Benchmark for BaNb7O9 (P4/mmm)

### Lattice constant a
| source | value | notes |
|---|---|---|
| r2SCAN | 4.201 Å | calculated |
| lab | 4.195 Å | X-ray diffraction |

### Volume
| source | value | notes |
|---|---|---|
| PET-OMAD-S (machine-learned potential) | 12.7 Å³/atom | calculated |
| PBE | 13.1 Å³/atom | calculated |
| HSE06 | 12.75 Å³/atom | calculated |
| r2SCAN | 12.92 Å³/atom | calculated |
| PBEsol | 12.67 Å³/atom | calculated |
| lab | 12.86 Å³/atom | diffraction |

### Lattice constant c
| source | value | notes |
|---|---|---|
| r2SCAN | 12.44 Å | calculated |
| lab | 12.426 Å | X-ray diffraction |